Computed values

Compound, Space group, Case, Method, Remark, Result, experiment
PtAs₂O₂, R-3m, P = 3 GPa, LDA, without LO-TO splitting, highest Γ-point phonon frequency 592 cm⁻¹, -
tetragonal SiS2, I-42d, -, LDA, -, average volume per atom 20.7 Å³/atom, volume = 21.34 Å³/atom (diffraction)
LaGa₆Al, P4/mmm, -, PBEsol, -, lowest q = 0 optical phonon frequency ν_opt (minus sign if imaginary) 35.35 cm⁻¹; ρph(300 K) in the ab plane 14.73 μΩ-cm; c-axis electron-phonon resistivity at 300 K 71.82 μΩ-cm; λe-ph 0.711; electron mean free path at 300 K 6.092 nm, -
BaCo₂F₆, P-31m, "ε = +2.4% along [11-20], all other strain components zero", AM05+U, -, largest on-site spin moment 2.804 μB, -
Na2GeCl4, Cmmm, -, LDA, -, average volume per atom 23.0 Å³/atom, -
In₃Au₄Sn, Im-3m, in the Mg₃Au₄Sn lattice, PBEsol, -, density of states N(E) averaged over approximately EF ± 0.2 eV 0.380 states/eV per atom, -
Ta₃Mo₃Pt₂, R32, -, AM05, -, average volume per atom 16.0 Å³/atom, -
InBiSb₂Se₂Te₄, Pm, -, BEEF-vdW, -, conduction-band effective mass 0.33 mₑ, -
AgBiOTe, P4/nmm, -, r²SCAN, -, a 4.094 angstrom; c lattice constant 10.14 angstrom; mass per unit volume 9.000 g/cm³; mean nearest-neighbour distance 2.635 angstrom; shortest Ag nearest-neighbour distance 2.895 angstrom; first-shell Ag bond distance (max.) 2.904 angstrom, -
ordered Rb₀.₅Na₀.₅LiSe, P4mm, -, PET-OMat-S (machine-learned potential), -, average volume per atom 25.4 Å³/atom, -
AgPdGa, P-6m2, on the lattice of MgPdGa, LDA, -, computed band gap 0.00 eV, -
ZnCN₂, R-3m, "(11-20) biaxial strain, ε = -2.4%", vdW-DF-cx, -, E(ε) − E(0) 11.54 meV per atom; mean biaxial stress (tension positive) -7.351 GPa, -
InCuAsO₄, I-4, in the AgCuAsO₄ lattice, HSE06, doubtful: it relaxed to a cell whose proportions differ from the given one's by over 8%, computed band gap 0.00 eV, -
Hf₂W, C2/m, -, PET-OMat-S (machine-learned potential), -, bulk modulus B0 124 GPa, -
TaNbNi, Fmmm, -, SevenNet-l3i5 (machine-learned potential), without LO-TO splitting, highest Γ-point phonon frequency 322 cm⁻¹, -
Sc₄Au₃In, R-3m, "(10-10) biaxial strain, ε = -2%", r²SCAN, -, strain along the (10-10) plane normal 2.210 %, -